Compound & Space group & Case & Theory & Remark & ω_max(Γ) [1/cm] & measured \\
\hline
orthorhombic Sn2PbTe3 & Immm & - & r2SCAN & without LO-TO splitting & 108 & - \\
monoclinic HgLi2SiS2Se2 & C2 & - & PBEsol & without LO-TO splitting & 513 & - \\
Mo3S3Se2Te & P3m1 & -0.8% uniaxial strain along [1-100] & BEEF-vdW & doubtful: differences from other cells or methods may come from unequal k-meshes, smearings or other settings; without LO-TO splitting & 437 & - \\
Ti & P6/mmm & -1.5% uniaxial strain along [0001] & HSE06 & without LO-TO splitting & 256 & - \\
3R β-CuCNS & - & - & PBEsol & without LO-TO splitting & 2162 & highest zone-centre phonon 2173 cm⁻¹ (3-layer polytype, powder, Raman) \\
trigonal Th2NAsO & P3m1 & ε_biax = +1.5% in the (0001) plane, all other strains zero & r2SCAN & without LO-TO splitting & 486 & - \\
AuC2N3 & Cmcm & - & r2SCAN+D3(BJ) & without LO-TO splitting & 2473 & - \\
Rb4RuO4 & C2/m & - & HSE06 & without LO-TO splitting & 717 & - \\
Cd2PtAg & P4/mmm & - & PET-MAD-S 1.6 (machine-learned potential) & without LO-TO splitting & 156 & - \\
monoclinic PtNb2Ta2 & Cm & +2.4% uniaxial strain parallel to [010] & SevenNet-l3i5 (machine-learned potential) & without LO-TO splitting & 179 & - \\
rhombohedral Ni3Pt & R-3m & under +1.5% shear between [1-100] and [0001] & PBEsol & without LO-TO splitting & 293 & - \\
tetragonal ordered Sn0.5Ge1.5Pb3 & I-4m2 & - & HSE06 & without LO-TO splitting & 183 & - \\
tetragonal MgZn2Nb & P4/mmm & - & SevenNet-l3i5 (machine-learned potential) & without LO-TO splitting & 295 & - \\
trigonal W5Ta4 & P-3m1 & - & HSE06 & without LO-TO splitting & 201 & - \\
orthorhombic Au5Ag3 & Amm2 & - & PBEsol & without LO-TO splitting & 171 & - \\
tetragonal Ag4Mg2Ca & I4/mmm & - & PBEsol & without LO-TO splitting & 370 & - \\
CaC2-III & C2/m & - & HSE06 & without LO-TO splitting & 1966 & CaC2 (I4/mmm): highest zone-centre phonon 1860 cm⁻¹ (powder) \\
monoclinic Al3BN2Sb2 & Cm & - & PET-OMat-S (machine-learned potential) & without LO-TO splitting & 776 & - \\
orthorhombic Bi6Ca4O13 & Amm2 & pressure: 15 GPa & r2SCAN & without LO-TO splitting & 750 & - \\
CdZnGe2Bi4 & I-4 & - & LDA & without LO-TO splitting & 191 & - \\
Mo2RuNi & Pmmm & - & MACE-MPA-0 (machine-learned potential) & without LO-TO splitting & 181 & - \\
L12 AlNi3 & - & ε_biax = +3.6% in the (110) plane, all other strains zero & r2SCAN & without LO-TO splitting & 317 & - \\
orthorhombic ordered Mg0.75Zn0.25O & Pmm2 & pressure: 12 GPa & PBEsol & without LO-TO splitting & 611 & - \\
orthorhombic ordered GaP0.75As0.25 & Pmm2 & - & PET-OMat-S (machine-learned potential) & without LO-TO splitting & 361 & - \\